With HSE06, we obtain for MnFe₂Pt₉ (P4/mmm, #123) (remark: not the ground state) a net magnetic moment μ of 1.31 μB per atom. Calculations on RuCoNi (P3m1, #156) with PBEsol+SOC yield a net magnetic moment μ of 0.71 μB per atom. Calculations on CoRu₂Cu (P4/mmm, #123) with r²SCAN+SOC yield a net magnetic moment μ of 0.66 μB per atom. Calculations on Ru₂CoPt₄Cu (P4/mmm, #123) (-1.5% isotropic strain within the (001) plane) with LDA yield a net magnetic moment μ of 0.38 μB per atom. With r2SCAN, we obtain for LiLa₂RuO₆ (P2₁/c, #14) (uniaxial strain ∥ [100]: -2%) a net magnetic moment μ of 0.30 μB per atom. With PBEsol+SOC, we obtain for EuCo₄Sb₃ (P4/mmm, #123) a net magnetic moment μ of 0.90 μB per atom. With LDA, we obtain for MgMn₂SSe₂ (Imm2, #44) (keeping the MgZn₂SSe₂ lattice) a net magnetic moment μ of 1.64 μB per atom. Measurements on Co0.75Mn0.25 (alloy, Fm-3m) find a saturation moment per atom of 0.5 μB (magnetisation). Calculations on MnCo₃ (P-6m2, #187) with OFR2 (remark: doubtful) yield a net magnetic moment μ of 0.85 μB per atom. Calculations on UPb (Pm-3m, #221) with rVV10 yield a net magnetic moment μ of 1.72 μB per atom. In the lab, FeCu (alloy, Fm-3m) shows a saturation moment per atom of 1.162 μB (0 K, saturation magnetization). Calculations on FeCu (P4/mmm) with LDA yield a net magnetic moment μ of 1.17 μB per atom. Calculations on NiBiO4 (I41md) with r2SCAN yield a net magnetic moment μ of 0.17 μB per atom. Calculations on Co4NiAl3 (P4mm) (+1.12% shear strain between [001] and [100]) with r2SCAN yield a net magnetic moment μ of 0.67 μB per atom. With PBEsol, we obtain for Co2Ag3 (R-3m) a net magnetic moment μ of 0.66 μB per atom. Calculations on Fe14CoCd (Cmmm) (+2.4% biaxial strain in the (001) plane) with mBEEF yield a net magnetic moment μ of 2.47 μB per atom. With PBEsol+SOC, we obtain for Fe3Co2 (P-3m1) (-4.5% biaxial strain in the (0001) plane) a net magnetic moment μ of 2.24 μB per atom. With r2SCAN, we obtain for ZrMnRh₂ (P4/mmm, #123) a net magnetic moment μ of 0.00 μB per atom. Calculations on URhIn (P-62m, #189) (+1.5% biaxial strain in (0001), no Poisson relaxation) with PBEsol yield a net magnetic moment μ of 0.64 μB per atom. With HSE06, we obtain for Ti₃VS₆ (R-3, #148) a net magnetic moment μ of 0.20 μB per atom. With HSE06, we obtain for Cr₂ZrS₄ (C2/m, #12) (AFM stacking of FM (100) layers) a net magnetic moment μ of 0.00 μB per atom. Calculations on Zr₂TiCrS₈ (P-3m1, #164) with MS0 yield a net magnetic moment μ of 0.18 μB per atom. With PBEsol+SOC, we obtain for Ba₃HfTiMnO₉ (P3m1, #156) a net magnetic moment μ of 0.20 μB per atom. Calculations on CoPt₃Pd₄ (C2/m, #12) with HSE06 yield a net magnetic moment μ of 0.62 μB per atom. In the lab, PdFe (disordered fcc, Fm-3m) shows a saturation moment per atom of 1.5 μB (298 K, atomically disordered). Calculations on L10 PdFe with LAK (remark: not the ground state) yield a net magnetic moment μ of 0.00 μB per atom. Calculations on Fe5Hg (Cmmm) with HSE06 yield a net magnetic moment μ of 2.46 μB per atom. Calculations on UPt4B (P6/mmm) (+1% biaxial strain in the (11-20) plane) with PBEsol+SOC yield a net magnetic moment μ of 0.28 μB per atom. With LDA, we obtain for HfVTi₃S₁₀ (P3m1, #156) a net magnetic moment μ of 0.07 μB per atom. Calculations on NbFe₃Te₄ (P-43m, #215) with r2SCAN yield a net magnetic moment μ of 1.12 μB per atom. With rMGGAC, we obtain for Fe₂In (P-3m1, #164) (keeping the Fe₂Al lattice) a net magnetic moment μ of 1.65 μB per atom. Calculations on Co₃Ga (I4/mmm, #139) with LDA+SOC yield a net magnetic moment μ of 0.85 μB per atom. Calculations on 1T-Li₂NiO₂ (parallel spins) with LDA yield a net magnetic moment μ of 0.40 μB per atom. Calculations on ReCo₃ (P6₃/mmc, #194) (keeping the ReIr₃ lattice) with r2SCAN yield a net magnetic moment μ of 1.39 μB per atom. Calculations on TiMo2Co (Imm2) (spins up-up-down-down) with r2SCAN yield a net magnetic moment μ of 0.00 μB per atom.